Calculated properties

## InGa6P3As4 [R3m], +2% biaxial strain in the (0001) plane
r2SCAN meta-GGA results
electron effective mass: 0.12 electron masses

## Ga2Lu [P6/mmm, no. 191]
HSE06 hybrid DFT results
formation energy: -0.62 eV per atom

## wurtzite aluminum nitride [P6_3mc, no. 186], [1-100]–[11-20] shear strain: +1.5%
MS2 results
hole mass (harmonic mean over directions): 0.683 m_e

## D03 trimanganese silicide, biaxial ε∥ = -0.5%, (001) plane
MACE-MPA-0 (machine-learned potential) results
energy relative to the unstrained cell: 0.356 meV/atom
mean in-plane stress, positive in tension: -1.054 GPa

## Al6YLu [P4/mmm, no. 123]
r2SCAN meta-GGA results
volume: 18.6 Å³ per atom

## PbRhZrLi [F-43m, no. 216]
revTPSS results
volume: 17.1 Å³ per atom

## VSi7C8 [P3m1, no. 156]
PET-OMat-S (machine-learned potential) results
remark: without LO-TO splitting
highest zone-center phonon: 897 cm⁻¹

## Co4NiPt4Cu [Cm], at 4.5 GPa
GGA-PBEsol results
magnetic moment: 0.91 μB per atom

## Nb2TiSi2C5 [P3m1, no. 156], in the unit cell of ZrNb2Si2C5
MS2 results
computed band gap: 0.00 eV

## NbC (niobium carbide) [P-6m2, no. 187], uniaxially strained by -1.6% along [0001]
SevenNet-0 (machine-learned potential) results
energy relative to the unstrained cell: 4.503 meV/atom
uniaxial stress, positive in tension: -7.557 GPa

## SnAg8 [I4/mmm, no. 139]
GFN1-xTB (tight binding) results
lowest optical phonon at the zone centre (negative if imaginary): 82.12 cm⁻¹

## Zn4Cu3Ag [P4/mmm, no. 123]
GGA-PBEsol results
bulk modulus: 130 GPa

## AlCuTi2 [Pmmm, no. 47], biaxial ε∥ = +3%, (001) plane
GGA-PBEsol results
density of states within about 0.2 eV of the Fermi level: 0.836 states/eV per atom
energy relative to the unstrained cell: 18.08 meV/atom
mean in-plane stress, positive in tension: 6.530 GPa

## FeTa4P [P4/mcc, no. 124], +2.4% (001) biaxial strain, out-of-plane dimension fixed
SOGGA results
reflectance at 589 nm: 57.17 %
refractive index at 589 nm: 4.434
extinction coefficient at 589 nm: 3.447
refractive index at 193 nm: 1.816
extinction coefficient at 193 nm: 2.647

## Zn2Co2La3 [C2/m, no. 12]
PET-OMat-S (machine-learned potential) results
remark: without LO-TO splitting
highest zone-center phonon: 184 cm⁻¹

## rock-salt CoO [Fm-3m], -0.8% biaxial strain in the (110) plane
SOGGA results
remark: not the ground state
volume: 9.0 Å³ per atom
measured: unstrained CoO (Fm-3m): volume 9.68 Å³/atom (diffraction)

## Ag2PtI3Br [Amm2]
BLYP results
remark: doubtful: it includes the strain energy of another functional's geometry
formation energy: -0.12 eV per atom

## Na2CsSbSe4 [I-42m, no. 121]
r2SCAN meta-GGA results
electron effective mass: 0.81 electron masses

## Li4H16As3PC4O12 [P1, no. 1]
HSE06+D3 results
lattice constant a: 4.610 Å
lattice constant b: 9.426 Å
lattice constant c: 9.474 Å
density: 2.192 g/cm³
mean distance to the nearest neighbour: 1.308 Å

## AlCo3Mo2 [Cmmm, no. 65]
vdW-DF2 results
density of states within about 0.2 eV of the Fermi level: 0.893 states/eV per atom

## ZnPbSe2 [P4/mmm, no. 123], in the unit cell of PbCdSe2
HSE06 hybrid DFT results
density of states within about 0.2 eV of the Fermi level: 0.152 states/eV per atom
mean Fermi velocity: 7.737 10⁵ m/s

## YBi2S4Cl [C2/m, no. 12], under 0.5 GPa
r2SCAN meta-GGA results
longest distance from S to its first shell of neighbours: 2.734 Å
change in volume: -1.393 %

## Pt3LaGe [P4mm, no. 99]
r2SCAN meta-GGA results
density of states within about 0.2 eV of the Fermi level: 0.551 states/eV per atom
shear modulus (Hill average): 55.17 GPa
Young's modulus (Hill average): 146.2 GPa
elastic constant C11: 206.1 GPa
elastic constant C12: 93.11 GPa
elastic constant C13: 109.8 GPa

## CuAg9 [P4/m, no. 83], biaxial ε∥ = +1.5%, (100) plane
PET-OMAD-S (machine-learned potential) results
energy relative to the unstrained cell: 2.691 meV/atom
mean in-plane stress, positive in tension: 1.748 GPa